First-principles data

DFT (r2SCAN) gives Al2GaN3 (space group P-3m1) (-1% [11-20] uniaxial strain) a unit cell dimension a of 2.897 angstrom, a cell length c of 7.113 angstrom, a mass per unit volume of 5.356 g/cc, a mean nearest-neighbor separation of 2.027 angstrom, a distance from gallium to the closest atom in its first coordination shell of 2.077 angstrom and a longest Ga bond length in the first coordination shell of 2.098 angstrom.

DFT (r2SCAN) gives SnPbSTe (space group C2/m) a unit cell dimension a of 14.40 angstrom, a b lattice parameter of 4.369 angstrom, a cell length c of 7.580 angstrom, a mass per unit volume of 6.869 g/cc, a mean nearest-neighbor separation of 2.983 angstrom and a β angle of the conventional unit cell of 100.1 deg.

DFT (r2SCAN) predicts that CaMg2Bi2 (space group P-3m1) (+0.75% biaxial strain in the (0001) plane) has a unit cell dimension a of 4.783 angstrom, a cell length c of 7.670 angstrom, a mass per unit volume of 5.537 g/cc, a mean nearest-neighbor separation of 3.011 angstrom, a distance from bismuth to the closest atom in its first coordination shell of 2.931 angstrom and a longest Bi bond length in the first coordination shell of 3.330 angstrom. Experiment gives unstrained CaMg2Bi2 (Al2CaSi2 type, P-3m1) a = 4.73, c = 7.68 Å (X-ray diffraction) and a density of 5.8 g/cm³ (direct density measurement).

DFT (r2SCAN) gives InCuSc2 (space group P4/mmm) (pressure: 1 GPa) a unit cell dimension a of 3.318 angstrom, a cell length c of 7.063 angstrom, a mass per unit volume of 5.728 g/cc, a mean nearest-neighbor separation of 2.874 angstrom and an average distance from the Cu site to its 8 nearest neighbors of 2.805 angstrom.

hybrid DFT (HSE06) predicts that SnVO4 (space group Cmmm) has a unit cell dimension a of 6.456 angstrom, a b lattice parameter of 6.506 angstrom, a cell length c of 3.089 angstrom, a mass per unit volume of 5.981 g/cc, a mean nearest-neighbor separation of 1.936 angstrom and a mean interatomic distance between vanadium and its 6 nearest neighbouring atoms of 1.935 angstrom.

hybrid DFT (HSE06) gives W2InCuO8 (space group C2/c) a unit cell dimension a of 9.699 angstrom, a b lattice parameter of 11.80 angstrom, a cell length c of 4.966 angstrom, a mass per unit volume of 7.880 g/cc, a mean nearest-neighbor separation of 1.875 angstrom and a β angle of the conventional unit cell of 91.12 deg. When W2InCuO8 (C2/c) is measured, a = 9.658, b = 11.65, c = 4.986 Å (X-ray diffraction, on the paper's own axes).

hybrid DFT (HSE06) gives SrS3 (space group Aea2) (remark: doubtful: two programs disagree under PBEsol) a unit cell dimension a of 6.997 angstrom.

r2SCAN+D3(BJ) gives PtHfSSe3 (space group P3m1) (pressure: 6 GPa) a unit cell dimension a of 3.632 angstrom, a cell length c of 10.66 angstrom, a mass per unit volume of 8.758 g/cc, a mean nearest-neighbor separation of 2.517 angstrom, a distance from selenium to the closest atom in its first coordination shell of 2.475 angstrom and a longest Se bond length in the first coordination shell of 2.639 angstrom.

DFT (PBEsol) predicts that GdNaSe2 (space group R-3m) (-2.4% (0001) biaxial strain) has a unit cell dimension a of 4.032 angstrom, a cell length c of 21.03 angstrom, a mass per unit volume of 5.689 g/cc, a mean nearest-neighbor separation of 2.881 angstrom, a distance from sodium to the closest atom in its first coordination shell of 2.983 angstrom and a longest Na bond length in the first coordination shell of 2.983 angstrom. Measurements on unstrained GdNaSe2 (α-NaFeO2 type, R-3m) find a = 4.166, c = 20.82 Å (hexagonal axes).

DFT (r2SCAN) predicts that Mg3Zn2Se5 (space group I-4m2) (+2% uniaxial strain along [110]) has a unit cell dimension a of 4.139 angstrom, a cell length c of 29.10 angstrom, a mass per unit volume of 3.988 g/cc, a mean nearest-neighbor separation of 2.522 angstrom, a distance from selenium to the closest atom in its first coordination shell of 2.477 angstrom and a longest Se bond length in the first coordination shell of 2.567 angstrom.

DFT (r2SCAN) gives Co2TaB2 (space group Fmmm) a unit cell dimension a of 4.744 angstrom, a b lattice parameter of 4.745 angstrom, a cell length c of 8.418 angstrom, a mass per unit volume of 11.23 g/cc, a mean nearest-neighbor separation of 2.065 angstrom and a mean interatomic distance between tantalum and its 16 nearest neighbouring atoms of 2.617 angstrom.

DFT (r2SCAN) predicts that ZnBe3SeTe3 (space group R3m) has a unit cell dimension a of 4.003 angstrom, a cell length c of 39.31 angstrom, a mass per unit volume of 5.060 g/cc and a mean nearest-neighbor separation of 2.398 angstrom.

hybrid DFT (HSE06) gives Ba2Sn3O8 (space group C2/m) (-0.75% biaxial strain in the (001) plane) a unit cell dimension a of 12.51 angstrom, a b lattice parameter of 6.434 angstrom, a cell length c of 5.492 angstrom, a mass per unit volume of 6.056 g/cc, a mean nearest-neighbor separation of 2.138 angstrom and a distance from tin to the closest atom in its first coordination shell of 2.049 angstrom.

DFT (r2SCAN) predicts that LuKPo2 (space group P6_3/mmc) has a unit cell dimension a of 4.515 angstrom, a cell length c of 16.85 angstrom, a mass per unit volume of 7.054 g/cc and a mean nearest-neighbor separation of 3.250 angstrom.

DFT (r2SCAN) gives weberite-type TaLa3O7 (+1% [100] uniaxial strain) a unit cell dimension a of 11.31 angstrom, a b lattice parameter of 7.547 angstrom, a cell length c of 7.750 angstrom, a mass per unit volume of 7.125 g/cc, a mean nearest-neighbor separation of 2.162 angstrom and a distance from tantalum to the closest atom in its first coordination shell of 1.995 angstrom.

DFT (r2SCAN) gives Sn2SiGe2 (space group R3m) (pressure: 8 GPa) a unit cell dimension a of 4.069 angstrom, a cell length c of 50.59 angstrom, a mass per unit volume of 5.640 g/cc, a mean nearest-neighbor separation of 2.458 angstrom, a distance from tin to the closest atom in its first coordination shell of 2.494 angstrom and a longest Sn bond length in the first coordination shell of 2.705 angstrom.